First-principles data

Task: estimate the PBEsol result for ordered In₀.₆Al₀.₄P₀.₆Sb₀.₄ in R3m.
Answer: lowest optical phonon at the zone centre (negative if imaginary) 28.40 cm⁻¹

Task: estimate the r2SCAN result for FeVF₆ in Fm3̄m (remark: not the ground state; doubtful: the cells may be in different spin or electronic states, so their differences needn't come from the stated change).
Answer: density of states within about 0.2 eV of the Fermi level 1.442 states/eV per atom and spin polarisation near the Fermi level 40.30 %

Q: What does MACE-MPA-0 (machine-learned potential) give for TiCo3Ga4 in P4/mmm (on the lattice of MnCo3Ga4) (remark: without LO-TO splitting)?
A: The highest zone-center phonon frequency is 266 cm⁻¹.

Q: What does PBEsol give for hexagonal zinc telluride in P6₃mc (+3.38% shear strain between [1-100] and [11-20]) (remark: without LO-TO splitting)?
A: The highest zone-center phonon frequency is 185 cm⁻¹.
Experiment gives unstrained ZnTe (F-43m) a highest zone-centre phonon of 176.8 cm⁻¹ (inelastic neutron scattering at room temperature).

Task: estimate the PBEsol result for ordered In₀.₂₅Al₀.₇₅P in P4̄m2 (at 0.5 GPa).
Answer: computed smallest direct gap 1.454 eV

Q: What does GLLB-SC give for Ba₂CaSe₃ in P3̄m1?
A: The computed smallest direct gap is 4.252 eV.

Task: estimate the PBEsol result for ZnZr₂N in R3̄m.
Answer: density of states within about 0.2 eV of the Fermi level 0.577 states/eV per atom, mean Fermi velocity 3.463 10⁵ m/s, shear modulus (Hill average) 59.45 GPa, Young's modulus (Hill average) 155.6 GPa, elastic constant C11 268.6 GPa and elastic constant C12 67.00 GPa

Task: estimate the r2SCAN result for wurtzite gallium nitride.
Answer: lattice constant a 3.183 Å, lattice constant c 5.184 Å, density 6.114 g/cm³, mean distance to the nearest neighbour 1.946 Å and shortest distance from Ga to another atom 1.946 Å
When it is measured, a = 3.19, c = 5.189 Å and the density is 6.1 g/cm³ (wurtzite, 300 K).

Q: What does HSE06 give for Sn5GeSi3C in Cm (at 1.5 GPa)?
A: The density of states within about 0.2 eV of the Fermi level is 0.028 states/eV per atom.

Q: What does LDA give for anti-CdI2-type Ti2O in P-3m1 (+1% uniaxial strain along [1-100])?
A: The density of states within about 0.2 eV of the Fermi level is 0.359 states/eV per atom, the mean Fermi velocity is 3.792 10⁵ m/s, the energy relative to the unstrained cell is 0.986 meV/atom and the uniaxial stress, positive in tension is 2.746 GPa.

Task: estimate the r2SCAN+D3(BJ) result for Ca₂AlF₈ in C2/m.
Answer: density of states within about 0.4 eV of the Fermi level 1.045 states/eV per atom

Task: estimate the r2SCAN+D3(BJ) result for Zr₃SSe₃Te₂ in P3m1.
Answer: formation energy -1.45 eV per atom

Q: What does mBEEF give for CuPt-ordered Ga₀.₅Al₀.₅As in R3m?
A: The volume is 22.9 Å³ per atom.

Q: What does r2SCAN+SOC give for Ti₃Ag in Pm3̄n (-2% biaxial strain in the (001) plane)?
A: The volume is 16.3 Å³ per atom.
As measured, unstrained Ti3Ag (P4/mmm) has a volume of 17.31 Å³/atom (diffraction).

Q: What does vdW-DF-cx give for CGeSi in C2/m?
A: The density of states within about 0.2 eV of the Fermi level is 0.062 states/eV per atom.

Task: estimate the DSH result for ordered Si₀.₅Sn₀.₅ in P6₃mc (-0.5% biaxial strain in the (0001) plane).
Answer: computed smallest direct gap 0.992 eV

Task: estimate the r2SCAN result for GdGa₃O₆ in R3 (-1.2% uniaxial strain along [0001]).
Answer: largest spin moment on one atom 6.898 μB, energy relative to the unstrained cell 1.029 meV/atom and uniaxial stress, positive in tension -2.584 GPa

Task: estimate the B3LYP result for CdGa2O4 in P-42m (remark: without LO-TO splitting).
Answer: highest zone-center phonon frequency 675 cm⁻¹

Task: estimate the rev-vdW-DF2 result for CaCuO₂ in P4/mmm.
Answer: lowest optical phonon at the zone centre (negative if imaginary) 142.3 cm⁻¹

Task: estimate the PBEsol result for CuGa₃P₂Te₂ in P4̄m2 (remark: doubtful: the gap is so narrow that the bands may be inverted).
Answer: mean electron effective mass 0.08 electron masses

Task: estimate the r2SCAN+rVV10 result for Zr4Fe2Pd2Bi3Sb in C2.
Answer: formation energy -0.51 eV per atom

Q: What does vdW-DF3-opt1 give for ordered SrTe₀.₂₅S₀.₇₅ in Pm3̄m?
A: The bulk modulus is 48 GPa.

Task: estimate the HSE06 result for ScCuSe₂ in P4̄2₁m (remark: without LO-TO splitting).
Answer: highest zone-center phonon frequency 247 cm⁻¹

Task: estimate the MACE-MPA-0 (machine-learned potential) result for BaAgBSe3 in C2/m (at 6 GPa).
Answer: lowest optical phonon at the zone centre (negative if imaginary) 28.08 cm⁻¹